Simulation summary

## V2Nb2GeSi (#99)
r2SCAN results
average QTAIM charge of Nb: 0.88 e
average QTAIM charge of V: 0.59 e
average QTAIM charge of Ge: -1.47 e
average QTAIM charge of Si: -1.47 e

## Hf2ZnAl2 (C2/m)
r2SCAN results
NN Zn–Al separation: 2.44 Å
NN Hf–Al separation: 2.81 Å

## Na2KCsS2 (#99)
r2SCAN+rVV10 results
cell volume per atom: 28 Å³/atom

## RbLiU2S5 (I4/mcm)
r2SCAN shifted to the HSE06 gap results
ordinary refractive index at 589 nm: 2.89
refractive index at 589 nm for light polarized along c: 2.46

## MnTlKBr4 (#11)
r2SCAN+U+rVV10 results
NN Mn–Br separation: 2.49 Å
NN K–Br separation: 3.28 Å
NN Tl–Br separation: 3.30 Å

## CsKZrSe3 (C2/c)
r2SCAN+rVV10 results
average QTAIM charge of Cs: 0.80 e
average QTAIM charge of K: 0.80 e
average QTAIM charge of Zr: 2.00 e
average QTAIM charge of Se: -1.20 e

## ZnPd7Sr2P3 (#119)
r2SCAN results
remark: metallic, and in good metals electrons carry most of the heat
B/G: 2.73
longitudinal sound velocity: 4.77 km/s
shear wave velocity: 2.37 km/s
Debye-averaged speed of sound: 2.66 km/s
Debye characteristic temperature: 305 K
minimum lattice thermal conductivity: 0.79 W/mK

## ScU2B6C3 (#191)
r2SCAN results
heat of formation: -0.6 eV/atom

## MgZn4Al (Immm)
r2SCAN results
width of the photon-energy range with hyperbolic dispersion: 0.00 eV
average interband contribution to Im(ε) in the 800–2500 nm range: 38

## C14H18Cl2N2S2 (#14)
r2SCAN+rVV10 results
carbon 2p occupation number per atom: 2.8
centroid of the occupied C 2p PDOS (E_VBM = 0): -5.49 eV
hydrogen 1s occupation number per atom: 0.6
centroid of the occupied H 1s PDOS (E_VBM = 0): -6.10 eV
nitrogen 2p occupation number per atom: 3.5
centroid of the occupied N 2p PDOS (E_VBM = 0): -7.16 eV

## UBe2RbCl8 (#148)
r2SCAN+U results
m_e* (∥ ab): 44 m_e

## MnCdRbBr5 (#15)
r2SCAN+U+rVV10 results
cell volume per atom: 33 Å³/atom

## HfRhIn (Cmcm)
r2SCAN results
L* value: 77
CIELAB a*: 0.00
colour coordinate b*: 6
chroma C*: 6

## Ni2BaSi2 (#63)
r2SCAN results
Ni quadrupolar coupling magnitude: 10.5 MHz
highest-frequency Ni NQR line: 5.27 MHz
EFG V_zz (Si): 3.46 ×10²¹ V/m²
silicon electric field gradient (EFG) asymmetry parameter: 0.59

## C6H6N4O8 (P-1)
r2SCAN+rVV10 results
electron density-of-states effective mass: 8.6 m_e
conduction band effective density of states N_c at 300 K: 6.4e+20 cm⁻³
energy separation to the next conduction band: 0.03 eV
hole effective mass: 5.8 m_e
effective hole mass for density of states calculations: 7.9 m_e
effective valence band density of states (300 K): 5.6e+20 cm⁻³

## In8Au3Sr3 (#12)
r2SCAN results
NN Au–In separation: 2.78 Å
NN Sr–In separation: 3.36 Å

## SnZrScC (#164)
r2SCAN results
plasma energy ħω_p: 3.87 eV
square root of the mean-square Fermi velocity: 4.55 ×10⁵ m/s
product of resistivity and mean free path: 18.0 ×10⁻¹⁶ Ω m²
min. plasma freq.: 1.77 eV
largest principal value of ω_p: 4.57 eV
resistivity × MFP along the best axis: 13.4 ×10⁻¹⁶ Ω m²

## IrRuKO6 (#149)
r2SCAN results
E_coh with spin-orbit coupling: 4.49 eV/atom

## CoZn2Cs3F9 (#166)
r2SCAN+U results
average QTAIM charge of Cs: 0.92 e
average QTAIM charge of Zn: 1.50 e
average QTAIM charge of Co: 1.50 e
average QTAIM charge of F: -0.81 e

## Ni3CaAs2 (#12)
r2SCAN results
average QTAIM charge of Ca: 1.38 e
average QTAIM charge of Ni: -0.02 e
average QTAIM charge of As: -0.66 e

## Zn2RhHf (#59)
r2SCAN results
interband imaginary permittivity ε″ at 3 eV: 14
interband imaginary permittivity ε″ at 5 eV: 13

## TcKCsO4 (#11)
r2SCAN results
heat of formation: -1.8 eV/atom

## C16H18N4O4 (#2)
r2SCAN+rVV10 results
cell volume per atom: 9 Å³/atom
measured: volume 9.36 Å³/atom (120 K, diffraction)

## CuMg3Y2 (#166)
r2SCAN results
yttrium 4d occupation number per atom: 2.4
occupied Y 4d band centre relative to E_F: -1.29 eV
copper 3d occupation number per atom: 9.8
occupied Cu 3d band centre relative to E_F: -2.74 eV

## Cr2TiO5 (Cmcm)
r2SCAN+U results
effective valence band density of states (300 K): 2.8e+19 cm⁻³
energy separation to the next valence band of the same spin: 0.03 eV
ΔE to VB top of opposite spin: 1.97 eV

## AgPdBa2 (#225)
r2SCAN results
R at λ = 450 nm: 51 %
R at λ = 550 nm: 48 %
R at λ = 633 nm: 47 %
R at λ = 650 nm: 47 %

## RhSr2As2 (#12)
r2SCAN+rVV10 results
theoretical bandgap energy: 0.0 eV

## RbGaSe2O8 (#147)
r2SCAN results
mean Bader basin volume V_Bader of Rb: 27.2 Å^3
mean Bader basin volume V_Bader of Ga: 6.8 Å^3
mean Bader basin volume V_Bader of Se: 8.3 Å^3
mean Bader basin volume V_Bader of O: 15.8 Å^3

## AuWTa2 (#65)
r2SCAN results
ε′(633 nm): -2.2
imaginary part of the dielectric function at 633 nm: 24

## Ta2K4S11 (#2)
r2SCAN+rVV10 results
conduction-band effective mass: 3.80 m_e

## La2Ir3Pd2B4 (Fmmm)
r2SCAN results
plasma energy ħω_p: 3.08 eV
square root of the mean-square Fermi velocity: 3.66 ×10⁵ m/s
product of resistivity and mean free path: 20.6 ×10⁻¹⁶ Ω m²
min. plasma freq.: 2.50 eV
largest principal value of ω_p: 3.49 eV
resistivity × MFP along the best axis: 16.3 ×10⁻¹⁶ Ω m²

## La5Ir3 (P4/ncc), 193Ir Mössbauer spectrum
r2SCAN results
mean isomer shift δ with respect to metallic iridium: 2.58 mm/s